hafnium nitride (space group R-3m, #166) by r2SCAN => mean linear thermal expansion coefficient at 300 K within the full quasi-harmonic approximation (r2SCAN) 6.6 10⁻⁶/K, proportion of the positive part of the thermal expansion coefficient α at 300 K cancelled by phonons with Grüneisen parameter γ < 0, from the r2SCAN functional 0.00 %; vs experimental value: HfN (Fm-3m): linear thermal expansion coefficient 6.9 10⁻⁶/K (293 to 1373 K, porosity 3.1%)
Li2BeF4 (space group Fd-3m) by r²SCAN+rVV10 => mean linear thermal expansion coefficient at 300 K within the full quasi-harmonic approximation (r2SCAN) 24.5 10⁻⁶/K, proportion of the positive part of the thermal expansion coefficient α at 300 K cancelled by phonons with Grüneisen parameter γ < 0, from the r2SCAN functional 0.00 %
hexagonal rhenium diboride (space group P63/mmc, #194) by r2SCAN => mean linear thermal expansion coefficient at 300 K within the full quasi-harmonic approximation (r2SCAN) 3.9 10⁻⁶/K, proportion of the positive part of the thermal expansion coefficient α at 300 K cancelled by phonons with Grüneisen parameter γ < 0, from the r2SCAN functional 0.00 %; vs experimental value: linear thermal expansion coefficient 4.8 10⁻⁶/K (along c, 300 K, high-temperature X-ray powder diffraction)
Zr6Ta2NbC2N7 (space group P63mc, #186) by r2SCAN => mean linear thermal expansion coefficient at 300 K within the full quasi-harmonic approximation (r2SCAN) 6.4 10⁻⁶/K, proportion of the positive part of the thermal expansion coefficient α at 300 K cancelled by phonons with Grüneisen parameter γ < 0, from the r2SCAN functional 0.00 %
Mg2MoO4 (space group Fd-3m, #227) by r2SCAN => mean linear thermal expansion coefficient at 300 K within the full quasi-harmonic approximation (r2SCAN) 5.2 10⁻⁶/K, proportion of the positive part of the thermal expansion coefficient α at 300 K cancelled by phonons with Grüneisen parameter γ < 0, from the r2SCAN functional 27 %
Mg2Hf3Ta2N8H2 (space group R-3m, #166) by r²SCAN+rVV10 => mean linear thermal expansion coefficient at 300 K within the full quasi-harmonic approximation (r2SCAN) 8.3 10⁻⁶/K, proportion of the positive part of the thermal expansion coefficient α at 300 K cancelled by phonons with Grüneisen parameter γ < 0, from the r2SCAN functional 1 %, lowest principal thermal expansivity at 300 K from r²SCAN 5.6 10⁻⁶/K, maximum directional CTE α_max (r2SCAN, 300 K) 11.4 10⁻⁶/K
Co2MnO5(OH) (space group Pmn21) by r2SCAN => mean linear thermal expansion coefficient at 300 K within the full quasi-harmonic approximation (r2SCAN) 6.9 10⁻⁶/K, proportion of the positive part of the thermal expansion coefficient α at 300 K cancelled by phonons with Grüneisen parameter γ < 0, from the r2SCAN functional 0.00 %
Pd3Hg5Te (space group P-4m2, #115) by r²SCAN+rVV10 => mean linear thermal expansion coefficient at 300 K within the full quasi-harmonic approximation (r2SCAN) 16.5 10⁻⁶/K, proportion of the positive part of the thermal expansion coefficient α at 300 K cancelled by phonons with Grüneisen parameter γ < 0, from the r2SCAN functional 4 %
TaAu2 (space group I4/mmm, #139) by r2SCAN => mean linear thermal expansion coefficient at 300 K within the full quasi-harmonic approximation (r2SCAN) 11.7 10⁻⁶/K, proportion of the positive part of the thermal expansion coefficient α at 300 K cancelled by phonons with Grüneisen parameter γ < 0, from the r2SCAN functional 0.00 %
ScTiN2 (space group R-3m, #166) by r2SCAN => mean linear thermal expansion coefficient at 300 K within the full quasi-harmonic approximation (r2SCAN) 7.6 10⁻⁶/K, proportion of the positive part of the thermal expansion coefficient α at 300 K cancelled by phonons with Grüneisen parameter γ < 0, from the r2SCAN functional 0.00 %